First-principles data

[HSE06 hybrid DFT] ZnAlGaSeTe3 (P1): average volume per atom = 29 Å^3/atom
[DFT (PBEsol)] Ti₂CPb (No. 12): average volume per atom = 15 Å^3/atom
[r2SCAN meta-GGA] Y₄SnC₂Bi (No. 187): average volume per atom = 23 Å^3/atom
[PET-OMat-S (machine-learned potential)] β-Ge₃N₄ (No. 176): average volume per atom = 13 Å^3/atom
[r²SCAN+SOC] VMo₈ (No. 139): average volume per atom = 15 Å^3/atom
[rMS-RPBEl] Hf6InGaN (F-43m): average volume per atom = 19 Å^3/atom
[SevenNet-l3i5+D3(BJ) (machine-learned potential)] BaAg₂SnSe₂STe (No. 1): average volume per atom = 28 Å^3/atom
[DFT (PBEsol)] CoRhNi₄Al₈ (No. 10): average volume per atom = 13 Å^3/atom
[DFT (PBEsol)] NaLiTe (No. 62): average volume per atom = 24 Å^3/atom; vs experiment: volume 25.07 Å³/atom (diffraction)
[r2SCAN meta-GGA] TaW₈ (No. 139): average volume per atom = 16 Å^3/atom
[B3PW91] BaLaPSe (No. 160): average volume per atom = 32 Å^3/atom
[PET-OMat-S (machine-learned potential)] FePd3Cu (Cmcm): average volume per atom = 14 Å^3/atom
[r2SCAN meta-GGA] Fe₅CoNi₄ (No. 83): average volume per atom = 11 Å^3/atom
[r2SCAN meta-GGA] Ni₂SnSb (No. 59): average volume per atom = 17 Å^3/atom
[rev-vdW-DF2] InGaSb2Se2Te4 (Pm): average volume per atom = 29 Å^3/atom
[DFT (PBEsol)] Zr₅NbPt₂ (No. 115): average volume per atom = 19 Å^3/atom
[MACE-MPA-0 (machine-learned potential)] ordered Mg₁.₅Cd₀.₅Sc₃Ag (No. 107): average volume per atom = 22 Å^3/atom
[DFT (PBEsol)] Rb₂WF₄Cl₂ (No. 12): average volume per atom = 21 Å^3/atom
[MACE-MPA-0 (machine-learned potential)] tetragonal YC₂: average volume per atom = 14 Å^3/atom; vs experiment: volume 13.95 Å³/atom (diffraction)
[r2SCAN meta-GGA] Gd₂Pd₂In (No. 127): average volume per atom = 22 Å^3/atom
[DFT (PBEsol)] LiAl3Cu12 (Im-3m): average volume per atom = 12 Å^3/atom
[HSE06+D3] TeSe₂ (No. 166): average volume per atom = 28 Å^3/atom
[SevenNet-0 (machine-learned potential)] UMoN₄ (No. 123): average volume per atom = 11 Å^3/atom
[r2SCAN meta-GGA] HfScAl₃ (No. 5): average volume per atom = 18 Å^3/atom
[SCAN+rVV10] Cs₃H₂F (No. 71): average volume per atom = 29 Å^3/atom
[MACE-MPA-0 (machine-learned potential)] BaGeAsP (No. 24): average volume per atom = 28 Å^3/atom
[BLYP] Ta2SnO6 (C2/m): average volume per atom = 15 Å^3/atom; vs experiment: Ta2SnO6 (Cc): volume 12.85 Å³/atom (diffraction)
[r2SCAN meta-GGA] RaI₄ (No. 2): average volume per atom = 46 Å^3/atom
[HSE06 hybrid DFT] ordered PbS₀.₂₅Se₀.₇₅ (No. 11): average volume per atom = 29 Å^3/atom
[BEEF-vdW] LaY2Li2Ag (I4mm): average volume per atom = 26 Å^3/atom
[r2SCAN meta-GGA] Rb₄HClBr₂ (No. 10): average volume per atom = 37 Å^3/atom
[MEAM (force field)] FePd₅ (No. 65): average volume per atom = 14 Å^3/atom